rhombohedral CsRb<sub>4</sub>CuSb<sub>2</sub> (space group R-3m) | optB88-vdW | volume per atom 39.5 Å^3/atom
AuBe5-type UPt<sub>5</sub> | DFT (PBEsol) | volume per atom 16.8 Å^3/atom
monoclinic HfZr<sub>4</sub>PtS<sub>12</sub> (space group C2/m) | r2SCAN+D3(BJ) | volume per atom 22.1 Å^3/atom
orthorhombic SrPtTe (space group Cmcm) | PET-MAD-S 1.6+D3(BJ) (machine-learned potential) | volume per atom 26.1 Å^3/atom
InAl4BP6 (space group Cm) | HSE06 hybrid DFT | volume per atom 19.7 Å^3/atom
orthorhombic Co<sub>2</sub>Pt (space group Pnma) | DFT (PBEsol) | volume per atom 12.2 Å^3/atom
TiRu3Al2 (space group Cmmm) | DFT (PBEsol) | volume per atom 13.5 Å^3/atom
trigonal Ba<sub>6</sub>Mg<sub>6</sub>AsP<sub>5</sub>H<sub>6</sub> (space group P31m) | DFT (PBEsol) | volume per atom 20.4 Å^3/atom
trigonal BaMgAsH (space group P3m1) | DFT (PBEsol) | volume per atom 21.4 Å^3/atom
orthorhombic Ag<sub>2</sub>BiSbO<sub>2</sub>S<sub>2</sub> (space group Imma) | SevenNet-l3i5+D3(BJ) (machine-learned potential) | volume per atom 17.0 Å^3/atom
SnGeSiC7 (space group Cm) | PET-MAD-S 1.6 (machine-learned potential) | volume per atom 9.6 Å^3/atom
triclinic Li<sub>3</sub>Hg<sub>2</sub>In<sub>3</sub>Se<sub>6</sub>S<sub>2</sub> (space group P1) | HSE06 hybrid DFT | volume per atom 26.2 Å^3/atom
tetragonal RuPtNi<sub>2</sub> (space group P4/mmm) | PET-OMat-S (machine-learned potential) | volume per atom 12.8 Å^3/atom
rocksalt AgF (space group Fm-3m) | DFT (PBEsol) | volume per atom 14.6 Å^3/atom [observed: volume = 14.89 Å³/atom (diffraction)]
orthorhombic RbKMgSnTe<sub>4</sub> (space group I222) | DFT-LDA | volume per atom 32.5 Å^3/atom
hexagonal LaCu<sub>3</sub> (space group P6<sub>3</sub>/mmc) | HSE06 hybrid DFT | volume per atom 19.4 Å^3/atom